compound & space group & system & experimental value & theory & remark & result \\
\hline
rhombohedral Cd$_4$Zn$_3$S$_5$Te$_2$ & R3m, #160 & +1% isotropic strain within the (0001) plane & - & Stillinger-Weber (force field) & - & volume 25.0 Å³ per atom \\
BeZn2SeTe2 & Imm2 & - & - & PBEsol & - & static permittivity 10.5 \\
tetragonal Nb$_3$C$_2$ & P4/mbm, #127 & - & - & PBEsol & - & energy of formation -0.27 eV per atom \\
CaSn2Se3 & P-3m1 & - & - & r²SCAN & - & hole mass (harmonic mean over directions) 0.171 m_e \\
monoclinic TlNbOBr$_4$ & C2, #5 & under an applied pressure of 2 GPa & - & r2SCAN+rVV10 & - & volume 25.1 Å³ per atom \\
alpha-silver gallate & R$\bar{3}$m, #166 & - & a = 2.991, c = 18.555 Å (3-layer polytype, powder XRD) & r²SCAN & - & lattice constant a 2.991 Å; lattice constant c 18.64 Å; density 7.232 g/cm³; mean distance to the nearest neighbour 2.024 Å; mean distance from Ga to its 6 nearest neighbours 1.998 Å \\
hexagonal AgBeAs & P6$_3$/mmc, #194 & - & - & r²SCAN & - & volume 16.8 Å³ per atom \\
rhombohedral ordered PbGe$_{0.5}$Si$_{3.5}$ & R3m, #160 & - & - & r²SCAN & - & lowest optical phonon at the zone centre (negative if imaginary) 33.78 cm⁻¹ \\
tetragonal AgAl$_3$As$_2$Se$_2$ & P$\bar{4}$m2, #115 & - & - & rMS-RPBEl & - & mean electron mass 0.15 electron masses \\
Ti5Co & P4/mmm & - & - & PBEsol & - & volume 15.2 Å³ per atom \\
hexagonal HfVSe$_2$Te$_2$ & P$\bar{6}$m2, #187 & - & - & rVV10 & without LO-TO splitting & top optical phonon 272 cm⁻¹ \\
Ba2LaRuO6 & R-3 & -1% uniaxial strain along [11-20] & - & r²SCAN & not the ground state & net moment 0.30 μB per atom \\